DFT results

As measured, K2CO3 (P21/c) has a formation enthalpy of -1151 kJ/mol, or -1.9882 eV/atom (298 K). At the DFT-r2SCAN level, K2CO3 (Pmmn) shows an energy of formation of -1.9 eV/atom.
According to DFT-r2SCAN, Na₃Co₄O₈ (R3̄m) has an energy of formation of -1.5 eV/atom.
According to DFT-r2SCAN, RbLu₂OF₅ (Pm) has an energy of formation of -3.9 eV/atom.
At the LAK level, SrMg₂P₂ (P3̄m1) shows an energy of formation of -1.1 eV/atom.
According to HSEsol, Cs₂GaH₃ (P6₃mc) has an energy of formation of -0.2 eV/atom.
According to DFT-r2SCAN, Ni₃RhGe₃Sb (Pm) has an energy of formation of -0.3 eV/atom.
According to DFT-r2SCAN, Li4SeS2 (Cm) has an energy of formation of -1.2 eV/atom.
At the r²SCAN+U level, FeI₃ (iron(III) iodide) (R3̄c) shows an energy of formation of -0.2 eV/atom.
In the lab, CaUO4 (R-3m) shows a formation enthalpy of -2002 kJ/mol. According to r²SCAN+U, CaUO₄ (calcium uranate) (R3̄m) has an energy of formation of -3.4 eV/atom.
At the HSEsol level, Cs₂AgInBr₆ (cesium silver indium bromide) (I4̄2m) shows an energy of formation of -1.2 eV/atom.
According to DFT-r2SCAN, MgCdSiS₄ (I4̄) has an energy of formation of -1.0 eV/atom.
At the DFT-r2SCAN level, ordered MnCo₂Sb₀.₅As₀.₅ (R3̄m) shows an energy of formation of -0.2 eV/atom.
At the r²SCAN+rVV10 level, Cs₃OI (P6₃/mmc) shows an energy of formation of -1.5 eV/atom.
According to DFT-r2SCAN, LiNi(SeO₄)₂ (P1̄) has an energy of formation of -0.9 eV/atom.
At the r²SCAN+U level, Sr₃Cr₁₀O₁₆ (Cmm2) shows an energy of formation of -2.4 eV/atom.
According to r²SCAN+U, MnZrCl6 (R-3) has an energy of formation of -1.9 eV/atom.
According to DFT-PBE, LiB₂H₇ (I4̄) has an energy of formation of -0.2 eV/atom.
At the DFT-PBE level, antiperovskite Pr3InN (Pm-3m) shows an energy of formation of -0.8 eV/atom.
At the DFT-r2SCAN level, Fe₃As (I4̄) shows an energy of formation of 0.0 eV/atom.
When AgO (P21/c) is measured, the formation enthalpy is -5.8 kcal/mol for Ag2O2 (298 K). According to DFT-r2SCAN, monoclinic silver(I,III) oxide has an energy of formation of -0.2 eV/atom.
At the DFT-r2SCAN level, Ta₂NbAu (P4₂/mmc) shows an energy of formation of -0.1 eV/atom.
At the r²SCAN+U level, Sr₂MnAlO₅ (Pnma) shows an energy of formation of -3.0 eV/atom.
At the DFT-r2SCAN level, CaYbO₂ (R3̄m) shows an energy of formation of -3.2 eV/atom.
At the DFT-r2SCAN level, ThNF (thorium nitride fluoride) (P4/nmm) shows an energy of formation of -3.0 eV/atom.
At the DFT-HSE06 level, CsSO3F (Cc) shows an energy of formation of -1.9 eV/atom.
At the r²SCAN+rVV10 level, TiSiSe₃ (P1̄) shows an energy of formation of -0.9 eV/atom.
At the DFT-r2SCAN level, GdMg₅Rh₄ (P4/m) shows an energy of formation of -0.5 eV/atom.
At the r²SCAN+U level, TiTaMoO₆ (P3̄1m) shows an energy of formation of -2.8 eV/atom.
At the DFT-r2SCAN level, TlYSe₂ (R3̄m) shows an energy of formation of -1.6 eV/atom.
According to DFT-PBE, RbWF7 (P63mc) has an energy of formation of -2.8 eV/atom.
According to r²SCAN+U, Na₄FeOF₄ (P1̄) has an energy of formation of -2.6 eV/atom.
At the r²SCAN+U level, CeCu₃Ir₄O₁₂ (Im3̄) shows an energy of formation of -1.3 eV/atom.